Computed values

Calculations on Nd2Li3Ag intermetallic [R-3m, rhombohedral] with DFT (PBEsol) yield a net moment of 1.5 μB/atom.
Calculations on FeCoPtNi [Pmmm] (+1.5% biaxial strain in the (001) plane) with DFT (PBE) yield a net moment of 1.5 μB/atom. In experiments on unstrained Fe0.25Co0.25Ni0.25Pt0.25 (alloy, Fm-3m), the saturation moment per atom is 1.456 μB (50 K, isothermal magnetization curve).
Calculations on Li2MnTa3O8 [R3m] with r2SCAN meta-GGA yield a net moment of 0.3 μB/atom.
Calculations on Co6PdNi intermetallic [Pm, monoclinic] with DFT (PBEsol) yield a net moment of 1.4 μB/atom.
With DFT (PBE), we obtain for FePt2Co intermetallic [Pmmm, orthorhombic] a net moment of 1.4 μB/atom.
With DFT (PBEsol), we obtain for CoFe intermetallic [P-6m2, hexagonal] (strained +4.5% in shear between [0001] and [11-20]) (remark: not the ground state) a net moment of 2.0 μB/atom. Experiment gives unstrained CoFe (ordered CsCl type, Pm-3m) a saturation moment per atom of 2.5 μB (298 K, atomically ordered, approximate value).
Calculations on Co5Pt2Cu intermetallic [P3m1, trigonal] (under biaxial strain of +1% in the (0001) plane) with r2SCAN meta-GGA yield a net moment of 1.2 μB/atom.
Calculations on Fe2Co3Ni3 intermetallic [P4mm, tetragonal] with DFT-LDA yield a net moment of 1.4 μB/atom.
With DFT (PBEsol), we obtain for the chromium tantalum oxide CrTaO4 [Cmmm, orthorhombic] (with the lattice vectors of CrVO4) a net moment of 0.5 μB/atom.
With DFT (PBEsol), we obtain for the titanium bismuth scandium oxide TiBiSc2O6 [R3, rhombohedral] (with the lattice vectors of TiBiFe2O6) a net moment of 0.1 μB/atom.
With DFT (PBE), we obtain for TiPtAl2 [Fm-3m] a net moment of 0.5 μB/atom.
Calculations on the silver chromium sulfide AgCrS2 [C2/m, monoclinic] (under biaxial strain of -2.4% in the (001) plane) with DFT (PBEsol) yield a net moment of 0.0 μB/atom.
With PBE+U, we obtain for the thallium cobalt titanium fluoride TlCoTiF7 [Cmcm, orthorhombic] a net moment of 0.3 μB/atom.
With PBE+U, we obtain for the lithium vanadium zinc oxide LiV2ZnO6 [R3, rhombohedral] a net moment of 0.1 μB/atom.
Calculations on MgVOF3 [C2221] with PBE+U yield a net moment of 0.3 μB/atom.
Calculations on rutile CrO2 [P42/mnm] with HSE06 hybrid DFT yield a net moment of 0.7 μB/atom. In the lab, CrO2 (P42/mnm) shows a saturation moment per atom of 0.677 μB (0 K).
Calculations on the manganese iron germanide Mn3Fe3Ge2 [R-3m, rhombohedral] with DFT (PBEsol) (remark: doubtful) yield a net moment of 0.6 μB/atom.
Calculations on the lithium titanium chromium oxide LiTi2Cr6O13 [R-3, rhombohedral] with r2SCAN meta-GGA yield a net moment of 0.9 μB/atom.
Calculations on MnFe2Co2Ni7 intermetallic [Pmmm, orthorhombic] with DFT-LDA yield a net moment of 1.3 μB/atom.
Calculations on Ag3Cu2CoSn2 intermetallic [R3m, rhombohedral] with DFT (PBEsol) yield a net moment of 0.2 μB/atom.
With vdW-DF-cx, we obtain for tetragonal perovskite SrRuO3 [I4/mcm, tetragonal] ((001)-plane biaxial strain: +2.4%, cell clamped out of plane) a net moment of 0.3 μB/atom. Measurements on unstrained SrRuO3 (perovskite) find a saturation moment per atom of 0.32 μB (approximate, ground state).
With DFT (PBE), we obtain for the tantalum vanadium boride Ta5VB4 [P-3m1, trigonal] a net moment of 0.0 μB/atom.
With r2SCAN meta-GGA, we obtain for FePtNi2 intermetallic [Pmmm, orthorhombic] a net moment of 1.2 μB/atom.
With DFT (PBE), we obtain for Fe3Co2Ni intermetallic [Cmmm, orthorhombic] (under biaxial strain of -1% in the (001) plane) a net moment of 2.0 μB/atom.